Compound & Symmetry & System & Functional & Remark & Volume [Å^3/atom] & experiment \\
\hline
TiO2 & P3221 & - & MACE-MPA-0 (machine-learned potential) & - & 19.7 & TiO2 (P42/mnm): volume = 10.41 Å³/atom (diffraction) \\
ZrGeO$_{4}$ & P-4m2 & - & PW91 & - & 11.0 & ZrGeO4 (I41/a): volume = 10.41 Å³/atom (diffraction) \\
NiCoIn & P3m1 & - & PBEsol & - & 13.4 & - \\
IrCoNi2Si4 & Pm & -1.2% biaxial strain in the (001) plane & GFN1-xTB (tight binding) & doubtful: it relaxed to a cell whose proportions differ from the given one's by over 8% & 13.6 & - \\
Al3P2As & Imm2 & +2% uniaxial strain along [001] & GFN1-xTB (tight binding) & - & 21.6 & - \\
wurtzite GaN & P6$_{3}$mc & at a pressure of 10 GPa & GFN1-xTB (tight binding) & - & 11.9 & GaN (P63mc) at ambient pressure: volume = 11.52 Å³/atom (diffraction) \\
FeMgO2 & C2/m & - & MACE-MPA-0 (machine-learned potential) & not the ground state & 10.4 & - \\
Pb₄SSeTe₂ & No. 160 & +2% (0001) biaxial strain & LDA & - & 29.6 & - \\
hexagonal close-packed Ta & - & - & PBEsol & - & 18.1 & Ta (P-421m): volume = 18.41 Å³/atom (diffraction) \\
InGaB$_{2}$N$_{4}$ & R3m & - & PBE & - & 9.7 & - \\
CrTaS$_{4}$ & P-6m2 & (0001) plane strained biaxially by +3% & rev-vdW-DF2 & - & 18.6 & - \\
CuPt-type GaAs$_{0.5}$Sb$_{0.5}$ & - & - & PET-OMat-S (machine-learned potential) & - & 26.9 & - \\